| crystal | symmetry | system | lab value | method | remark | result |
|---|---|---|---|---|---|---|
| orthorhombic Al6Ag2NiMo | Amm2 | - | - | PBEsol | - | density of states within about 0.2 eV of the Fermi energy 0.342 states/eV per atom |
| tetragonal CHN | - | 1 GPa | - | HSE06+D3 | doubtful: two programs disagree under rVV10 | effective mass of electrons 0.93 mₑ |
| C46H26Br6N8O12 | P-1 | at 1.5 GPa | - | HSE06+D3(BJ) | - | computed VBM–CBM gap 2.24 eV |
| monoclinic GaAl2WHf2 | C2/m | +4.5% shear, axes [001] and [010] | - | PBEsol | - | density of states within about 0.2 eV of the Fermi energy 0.628 states/eV per atom; ΔE vs. the undeformed cell 9.188 meV/atom; shear stress 3.792 GPa |
| monoclinic Y4AsSb2Se | P2/m | - | - | PBEsol | - | bulk modulus K 74 GPa |
| cubic RhFe3 | Fm-3m | - | - | SevenNet-l3i5 (machine-learned potential) | - | atomic volume 12.8 Å³/atom |
| D019 Fe3Ga | P63/mmc | +1% uniaxial strain along [0001] | - | PBEsol | - | unit-cell edge length a 5.084 Å; lattice parameter c 4.154 Å; calculated density 8.475 g/cm³; average nearest-neighbor distance ⟨dNN⟩ 2.466 Å; minimum distance from Fe to its nearest neighbors 2.440 Å; distance from iron to the furthest atom in its first coordination sphere 2.644 Å |
| monoclinic SnPbLi2S2Se2 | P2 | +0.75% biaxial strain parallel to (001) | - | HSE06 | - | computed VBM–CBM gap 2.65 eV |
| Tl4MnSnF12 | R-3m | +1% biaxial strain in the (0001) plane | - | optB88-vdW | - | magnetic moment per atom 0.17 μ_B/atom |
| TaIr3Al2 | P4/mmm | at 5 GPa | - | r2SCAN | - | atomic volume 13.9 Å³/atom |
| C15b Ni4LaMg | - | - | - | PET-OMAD-S (machine-learned potential) | - | atomic volume 14.5 Å³/atom |
| CuNi4In | P-6m2 | - | - | MS-B86bl | - | density of states within about 0.2 eV of the Fermi energy 0.854 states/eV per atom |
| ZnO | P3m1 | +1.2% uniaxial strain along [11-20] | unstrained ZnO (P63mc): volume = 11.90 Å³/atom (293 K, diffraction) | rigid-ion Morse (force field) | - | atomic volume 11.7 Å³/atom |
| trigonal B4NP2As | P3m1 | - | - | PBEsol | - | Hill shear modulus 69.05 GPa; VRH Young's modulus 183.3 GPa; elastic stiffness coefficient c11 280.9 GPa; elastic stiffness coefficient c12 174.1 GPa; elastic stiffness coefficient c13 45.46 GPa; elastic stiffness coefficient c33 506.8 GPa |
| orthorhombic Sn2Si2CGe3 | Cmm2 | - | - | PBEsol | - | atomic volume 21.2 Å³/atom |
| orthorhombic In2IrBa | Cmcm | - | volume = 25.71 Å³/atom (diffraction) | SevenNet-0 (machine-learned potential) | - | atomic volume 26.9 Å³/atom |